DFT results

HSE06 gives PbHfO3 (lead hafnium oxide) [#161] a calculated direct band gap of 4.08 eV. Experimentally, PbHfO3 (perovskite, Pbam) has a band gap of 3.4 eV (optical measurement).